Calculated properties

When Al4P3As [#8] is calculated with PBEsol+D3 (remark: doubtful: it includes the strain energy of another functional's geometry), the enthalpy of formation is -0.53 eV/atom.

We ran LDA on HfSSe [P-3m1] (remark: doubtful: it includes the strain energy of another functional's geometry) and found that its enthalpy of formation is -1.50 eV/atom.

We ran PET-OMat-S (machine-learned potential) on ZrW2N3 [#71] and found that its enthalpy of formation is -0.51 eV/atom.

We ran LDA on HfMoO5 [#8] (Cm ordering, 71% unlike pairs) (remark: doubtful) and found that its hole effective mass mh* harmonically averaged over directions is 2.530 m0.

We ran LAK on L10 MnPd [#123] (+1.8% shear deformation between [100] and [001]) and found that its maximum spin magnetic moment on a single atom is 4.116 Bohr magnetons. Experimentally, unstrained MnPd (CuAuI type, P4/mmm) has an ordered moment of 4.4 μB (for Mn, 298 K, neutron diffraction).

We ran PBE on Ru2PAs [#26] (+4.5% shear deformation between [010] and [001]) and found that its mean NN distance is 2.330 angstrom, its distance from ruthenium to the closest atom in its first coordination shell is 2.248 angstrom and its first-shell Ru bond distance (max.) is 2.651 angstrom.

When TiSiO4 [#113] is calculated with LDA, the average volume per atom is 8.8 Å³ per atom.

When YScGaN3 [#47] is calculated with PET-MAD-S 1.6+D3(BJ) (machine-learned potential), the VRH shear modulus G is 100.6 GPa, the Young's modulus E in the Hill approximation is 256.3 GPa, the Hill-averaged Poisson ratio is 0.274, the polycrystalline longitudinal elastic wave velocity vl is 7.502 km/s, the polycrystalline transverse sound velocity is 4.185 km/s and the θD from elastic constants is 608.7 K.

We ran PBE on Tl3AsSe2S [#8] (+0.8% uniaxial deformation along [001]) and found that its me* is 0.35 m0.

When wurtzite MgO [#186] (+5.4% shear deformation between [1-100] and [0001]) is calculated with r2SCAN+D4, the lowest optical-branch frequency at the BZ center (negative for an imaginary mode) is 197.2 cm^-1, the average high-frequency dielectric constant is 2.822 and the long-wavelength index of refraction (isotropic average) is 1.680. Experimentally, unstrained MgO (fcc, Fm-3m) has a refractive index of 1.736 (at 589 nm). Experimentally, unstrained MgO (rocksalt, Fm-3m) has an electronic permittivity of 2.95 (single crystal, 295 K, infrared reflectance).

When HfZrN2 [P4/mmm] (+0.8% biaxial strain in the (001) plane) is calculated with PW91, the density of electronic states g(E) within roughly 0.2 eV on either side of the Fermi level is 0.325 states/eV per atom, the mean magnitude of the group velocity on the Fermi surface is 9.693 10⁵ m/s, the strain energy is 2.569 meV atom⁻¹ and the average in-plane stress (tensile positive) is 4.502 GPa.

We ran PBE+D3(BJ) on Mo3VS8 [#25] and found that its enthalpy of formation is -1.01 eV/atom.